Crystal	Symmetry	Case	expt.	Functional	Remark	Result
CrBaF6	R-3m	-	-	r²SCAN+rVV10	doubtful: the run may have ended in a false, metastable or unconverged electronic or spin state	DOS within ~0.2 eV of EF 0.629 states/eV per atom; spin polarisation in the vicinity of the Fermi level 100 %
boron nitride	Fmm2	at 0.5 GPa	BN (hexagonal (layered), P63/mmc): smallest direct gap = 6.42 eV (film, 300 K, photocurrent excitation spectroscopy)	PBE0	-	calculated smallest valence-to-conduction band gap at the same k-point 6.661 eV
CuMgP	F-43m	-	-	PBEsol	doubtful	mean high-frequency relative permittivity 12.63; long-wavelength refractive index n∞ averaged over polarisation directions 3.554
Hf2As3S	P4mm	-	-	revTPSS	-	formation enthalpy -1.0 eV per atom
Zr2CoNi	P21/m	-1% biaxial strain in the (001) plane	-	r2SCAN	-	lowest q = 0 optical phonon frequency ν_opt (minus sign if imaginary) 92.63 cm-1
BiZnCaSrAs	Cmc21	-	-	PET-OMat-S (machine-learned potential)	-	modulus of rigidity (Hill average) 25.07 GPa; Young's modulus (Voigt–Reuss–Hill average) 61.77 GPa; maximum zone-centre vibrational frequency of the computational cell 232.0 cm-1; energy relative to the composition-weighted average of SrCaZnAs2 and SrCaZnBi2 in their Cmc21 forms 4.551 meV/atom; VRH Poisson's ratio 0.232; polycrystalline longitudinal elastic wave velocity vl 3.605 km/s
silica	C2221	+4.5% uniaxial strain along [001]	unstrained SiO2 (P42/mnm): optical gap = 8.75 eV (single crystal, 290 K, optical absorption threshold)	r2SCAN	doubtful: the cell's symmetry or starting geometry may have kept it from a lower structure	calculated smallest valence-to-conduction band gap at the same k-point 6.241 eV
HfMgN2	R-3m	-	-	PBEsol	-	atomic volume 11 Å³ per atom